Calculated properties

With r²SCAN+rVV10, we obtain for the cesium antimonide CsSb [P2_12_12_1, No. 19] a volume of 46 Å³ per atom. Experiment gives it a volume of 46.16 Å³/atom (diffraction).
Calculations on AgVAs2Se6 [P1, No. 1] with HSE06 hybrid DFT yield a calculated least direct gap of 1.57 eV.
Calculations on Al4SiC4 [P6_3mc, No. 186] with r2SCAN meta-GGA yield a formation energy of -0.2 eV per atom.
Calculations on a (10-1)-oriented surface of strontium tungsten oxide Sr3WO6 [P2_1/c, No. 14] with r2SCAN meta-GGA yield a surface energy of 1.0 J/m².
With r2SCAN meta-GGA, we obtain for MgNi3Rh3P4 [P-6m2] a shear modulus of 64 GPa and a Young's modulus of 174 GPa.
Calculations on a (010)-oriented ordered MgTe0.75Se0.25 surface [Pmm2, No. 25] with HSE06, as a correction to r²SCAN+rVV10 yield an ionisation energy by HSE06 of 6.24 eV and an electron affinity by HSE06 at the most stable face of 3.26 eV.
With r²SCAN+rVV10, we obtain for ZrGeO4 [I4_1/a, No. 88] an elongation of the equilibrium shape of 1, a flatness of the equilibrium shape of 1.286, a share of the equilibrium shape on its main form of face of 31 %, a mean surface energy of the equilibrium shape of 1.67 J/m², a formation energy of a 5 nm particle of -2.738 eV per atom and a sphericity of the equilibrium shape of 0.95.
With r2SCAN meta-GGA, we obtain for a (0001)-oriented surface of Co-Ga compound Co3Ga [P6_3/mmc, No. 194] a work function of 4.9 eV.